DFT results

crystal  space group  system  expt.  functional  remark  result
CSe  Pnma  -  -  DFT-LDA  -  CBM effective mass 1.57 mₑ
Fe₂MnPd  Fm3̄m  under 5 GPa  -  PBEsol+SOC  -  net magnetic moment μ 1.95 μB/atom
GaAl₅P₄As₂  Cm  -  -  DFT (PBEsol)  doubtful  CBM effective mass 0.23 mₑ
TiZnPb₂  P4/mmm  -  -  DFT (r2SCAN)  -  average volume per atom 21.9 Å³ per atom
Al₅InP₂As₄  P3m1  uniaxial strain ∥ [11̄00]: -1%  -  GW (G₀W₀@PBE)  -  calculated E_g^dir 2.002 eV
LaTlInAsSe4  P2/m  -  -  PET-MAD-S 1.6 (machine-learned potential)  without LO-TO splitting  ω_max(Γ) 169 1/cm
Heusler ZrRu₂Sn  -  -  -  hybrid DFT (HSE06)  doubtful  calculated E_g^dir 0.556 eV
Ag2SO3  P21/c  -  optical gap = 3.31 eV (powder, UV-vis diffuse reflectance)  DFT (PBEsol)  -  calculated E_g^dir 2.167 eV
ordered Si₀.₅Ge₀.₅  P4̄m2  (100) in-plane biaxial strain of +1.5%, no out-of-plane cell relaxation  -  DFT (r2SCAN)  -  50th-percentile optical transition energy 3.860 eV; E(ε) − E(0) 5.874 meV/atom; average of the two in-plane principal stresses (tension taken as positive) 3.053 GPa
AgCuS  Ima2  -  -  r2SCAN+D3(BJ)  -  threshold energy for strong absorption (10 per micrometer) 1.875 eV; reflectance at 589 nm 34.45 %; refractive index at a wavelength of 589 nm 3.662; extinction coefficient k at 589 nm 0.784; refractive index at a wavelength of 193 nm 1.952; extinction coefficient k at 193 nm 1.534
Ba4SrCaN2Bi2  Cmmm  -  -  DFT (PBEsol)  -  bulk modulus B_0 43 GPa
Ti₂Cu₃  I4/mmm  +1% (001) biaxial strain  -  HISS  doubtful: the k-mesh, or the interpolation on it, may be too coarse  maximum site-projected spin moment 0.798 μ_B
Cs₂TlCl₅  I4mm  -  -  DFT-LDA  -  θ_D^el 119.1 K
CaZrN₂  P4/mmm  P2/m atomic arrangement with 67% mixed pairs  -  DFT (PBEsol)  -  density of states N(E) averaged over approximately E_F ± 0.4 eV 0.178 states/eV per atom; energy per atom referenced to the R3̄m atomic arrangement 233.3 meV/atom
AuCu3-type LaPd₃  -  -  volume = 18.85 Å³/atom (diffraction)  DFT (PBEsol)  -  average volume per atom 17.9 Å³ per atom
CsCd₄Bi₃  P4/mmm  -  -  hybrid DFT (HSE06)  doubtful  density of states N(E) averaged over approximately E_F ± 0.2 eV 0.091 states/eV per atom